We ran GGA-PBEsol on Li3Ag3NAs (space group P3m1) and found that its energy of formation is 0.06 eV/atom. When Sc2TaVO8 (space group I-4) (-3% biaxial strain parallel to (001)) is calculated with r²SCAN, the volume is 10.3 Å³/atom. When LaScO3 (space group C2/m) is calculated with rSCAN, the mean electron mass is 1.05 m_e. In the lab, GaP (wurtzite, P63mc) shows a band gap of 2.13 eV (nanostructure, 4 K). When wurtzite GaP (space group P63mc) is calculated with PBE0@PBE, the computed band gap is 2.70 eV. We ran GGA-PBEsol on SrAl2HfO6 (space group R32) and found that its energy of formation is -3.08 eV/atom. Measurements on HAlO2 (Pmn21) at ambient pressure find a volume of 7.05 Å³/atom (diffraction). When delta-HAlO2 (space group Pmn21) (pressurized to 5 GPa) is calculated with PET-OMAD-S (machine-learned potential), the volume is 6.8 Å³/atom. When Mo3WS8 (space group Imm2) (+1% biaxial strain parallel to (010)) is calculated with PBE+D3(BJ), the computed band gap is 0.78 eV. When FeCoPd (space group P3m1) (uniaxially strained by +1% along [0001]) is calculated with EAM (force field), the volume is 12.8 Å³/atom. We ran GGA-PBE on CaCO3 (space group Pnma) (uniaxially strained by +2% along [001]) and found that its longest distance from Ca to its first shell of neighbours is 2.400 Å and its mean transverse strain is -0.727 %. As measured, VN (Fm-3m) has a volume of 8.77 Å³/atom (diffraction). When rock-salt VN is calculated with GGA-PBE, the volume is 8.7 Å³/atom. We ran r²SCAN on NbSiC2 (space group P63mc) and found that its density of states within about 0.2 eV of the Fermi level is 0.395 states/eV per atom. In the lab, CdS (P63mc) shows a bulk modulus of 61.5 GPa. We ran r²SCAN+rVV10 on rock-salt CdS (space group Fm-3m) and found that its bulk modulus is 86 GPa. In the lab, SrSnO3 (Pnma) shows a volume of 13.07 Å³/atom (diffraction). When tetragonal perovskite SrSnO3 is calculated with GGA-PBEsol, the volume is 13.2 Å³/atom. When Ga6AlP2As5 (space group Cm) (+0.5% uniaxial strain along [100]) is calculated with GGA-PBE, the lattice constant a is 17.56 Å, the lattice constant b is 4.011 Å, the lattice constant c is 9.823 Å, the density is 4.569 g/cm³, the mean distance to the nearest neighbour is 2.437 Å and the shortest distance from Al to its first shell of neighbours is 2.394 Å. When unstrained NaI (Fm-3m) is measured, the band gap is 5.9 eV. We ran PBE0 on NaCl-type NaI (+0.5% biaxial strain parallel to (111)) and found that its computed smallest direct gap is 5.404 eV. When RuMn3Te8 (space group R-3) is calculated with GGA-PBEsol, the computed band gap is 0.00 eV. We ran PET-OMat-S (machine-learned potential) on PtCo3GeSi3 (space group Pm) and found that its energy of formation is -0.49 eV/atom. We ran PBE+U on EuMnS2 (space group Pnma) and found that its energy of formation is -1.59 eV/atom. When NbMoN2 (space group P-3m1) (uniaxially strained by -3% along [0001]) is calculated with PET-OMat-S (machine-learned potential), the volume is 10.5 Å³/atom. When GeCo (space group Pm-3m) (AFM, alternating (111) planes) is calculated with GGA-PBEsol (remark: doubtful: it includes the strain energy of another functional's geometry), the energy relative to the ferromagnetic start is 30.45 meV per Co atom. We ran GGA-PBEsol on AgCu2Al (space group F-43m) (pressurized to 6 GPa) and found that its volume is 13.0 Å³/atom. When ZrReS3Te (space group P3m1) is calculated with PBE+D3(BJ), the volume is 20.8 Å³/atom. When Ga2B2AsPSb2 (space group Pm) is calculated with PET-OMat-S+D3(BJ) (machine-learned potential), the shear modulus (Hill average) is 42.19 GPa, the Young's modulus (Hill average) is 107.7 GPa, the Poisson's ratio (Hill average) is 0.276, the Vickers hardness (empirical estimate) is 6.371 GPa, the longitudinal speed of sound in a polycrystal is 5.035 km/s and the transverse speed of sound in a polycrystal is 2.802 km/s. When LaCr2BO6 (space group R32) (shear strain of +2.25% between the [1-100] and [0001] directions) is calculated with HSE, the net moment is 0.00 μB/atom.